Calculated properties

Si7GeSn6 in Imm2 (at a pressure of 8 GPa) was studied in MACE-MPA-0 (machine-learned potential), where its V/N equals 24.1 Å³/atom.
Within r²SCAN, Cd2HgS3 in P3m1 is found to have a V/N of 25.7 Å³/atom.
Within MACE-MPA-0 (machine-learned potential), ScAg3As2O8 in C2/m ((100)-plane biaxial strain: +0.8%) is found to have a V/N of 14.3 Å³/atom.
Ir5CoAl4 in P4/mmm (at a pressure of 5 GPa) was studied in PET-OMat-S (machine-learned potential), where its V/N equals 13.3 Å³/atom.
SnCl2F in I4/mmm was studied in PBEsol+D3(BJ), where its V/N equals 28.8 Å³/atom.
Within rVV10, ZrV4Se10 in P-3m1 is found to have a V/N of 21.9 Å³/atom.
BaV3O8 in C2/m ((001)-plane biaxial strain: +1%) was studied in GGA-PBEsol, where its V/N equals 15.1 Å³/atom.
Within HSE, Ta2MoOs in Fm-3m is found to have a V/N of 16.1 Å³/atom.
C8H7NO2 in P21 was studied in r²SCAN+D3(BJ), where its V/N equals 9.4 Å³/atom. Measurements on it find a volume of 9.86 Å³/atom (110 K, diffraction).
Within rVV10, C14H24Si2 in C2/m (remark: doubtful: two programs disagree under rVV10) is found to have a V/N of 9.3 Å³/atom. Experiment gives it a volume of 10.27 Å³/atom (173 K, diffraction).
Rb2Cu2STe in Amm2 was studied in HSE, where its V/N equals 35.4 Å³/atom.
Within r²SCAN, InBAsSb in P4/mmm is found to have a V/N of 20.7 Å³/atom.
Pb2Te3 in P1 was studied in r²SCAN, where its V/N equals 35.0 Å³/atom.
Ag5SbS4 in C2/m was studied in GGA-PBEsol, where its V/N equals 19.2 Å³/atom. Measurements on Ag5SbS4 (Cmc21) find a volume of 21.06 Å³/atom (diffraction).
Within r²SCAN+rVV10, NbSn4S8Se2 in P3m1 is found to have a V/N of 22.9 Å³/atom.
Within DFT-LDA, UAgP2 in I4/mmm (remark: doubtful) is found to have a V/N of 16.8 Å³/atom.
Co8Li3ZnGe4 in I4/mmm was studied in GGA-PBEsol, where its V/N equals 11.1 Å³/atom.
Fe4Co3 in I4/mmm (at a pressure of 8 GPa) was studied in MEAM (force field), where its V/N equals 11.3 Å³/atom.
Within GGA-PBEsol, Li8SnPbO8 in Amm2 is found to have a V/N of 10.7 Å³/atom.
MgCd6Te7 in R3m was studied in r²SCAN, where its V/N equals 35.0 Å³/atom.
Within r²SCAN+D3(BJ), WV3S4Se2Te2 in P3m1 is found to have a V/N of 20.1 Å³/atom.
Within PET-OMat-S (machine-learned potential), Si2GeSn in P2/m ((010)-plane biaxial strain: +1%) is found to have a V/N of 25.1 Å³/atom.
In3Al2Sb2As3 in Imm2 ((010)-plane biaxial strain: +2%) was studied in PET-OMat-S (machine-learned potential), where its V/N equals 30.4 Å³/atom.
Rb4ZnCdGeSn in Cm was studied in GGA-PBEsol, where its V/N equals 37.0 Å³/atom.
InB3NP3 in Pm was studied in BEEF-vdW, where its V/N equals 13.7 Å³/atom.
MnAu2 in I4/mmm was studied in HSE, where its V/N equals 17.1 Å³/atom.
MnCoGe in P6_3/mmc (uniaxially strained by -2.25% along [11-20]) was studied in MACE-MPA-0 (machine-learned potential), where its V/N equals 12.5 Å³/atom.
Within GFN1-xTB (tight binding), Sn3Ge3Si2 in R3m is found to have a V/N of 26.8 Å³/atom.
Pb4Cd2Se3Te3 in Cm (at a pressure of 1.5 GPa) was studied in GGA-PBEsol, where its V/N equals 27.9 Å³/atom.
Within rev-vdW-DF2, VSSe in Cm (spins ferromagnetic) is found to have a V/N of 18.4 Å³/atom.
Zr2NiGeSi in C2/m ((001)-plane biaxial strain: +1.2%) was studied in HSE, where its V/N equals 16.5 Å³/atom.
Within GGA-PBEsol, Cd5Pb2S6Se in R3m is found to have a V/N of 27.6 Å³/atom.